Computed values

Formula  Space group  Method  Result  measured
Zn2SiO4 (zinc silicate)  I-42d  r2SCAN+rVV10  m*_DOS,e 0.35 mₑ; density of states effective mass of holes mdh 15.07 mₑ; minimum energy separation to the next conduction band for states near the CBM 3.81 eV; lightest principal electron mass 0.35 mₑ; heaviest principal electron mass 0.38 mₑ; splitting between the spin-up and spin-down conduction band minima 0.00 eV  -
alpha-tin(II) selenide  -  r2SCAN+rVV10  formation energy -0.48 eV/atom  formation enthalpy -83.27 kJ/mol, or -0.4315 eV/atom (298 K, Knudsen effusion mass spectrometry)
Na2Sr7O8  R-3m  HSE  calculated direct gap Eg^dir 4.91 eV  -
AlCaCu4  Cmmm  r²SCAN  total magnetic moment per atom 0.00 μB per atom  -
CuGa3Se5  P1  r2SCAN+rVV10  formation energy -0.64 eV/atom  -
cubic chromium mononitride  -  r²SCAN  bulk modulus 268 GPa  bulk modulus 257 GPa (powder, 300 K, synchrotron X-ray diffraction in a large-volume press)
As3C14Cs2  P-1  r2SCAN+rVV10  crystallographic density Dx 2.92 g/cm³; decomposition energy (negative if stable) 49 meV/atom; energy of cohesion 6.35 eV/atom; Fermi-level density of states 0.13 per eV per atom  -
MgHfN2  I41/amd  r2SCAN+rVV10  shear modulus G 161 GPa; Young modulus 385 GPa  -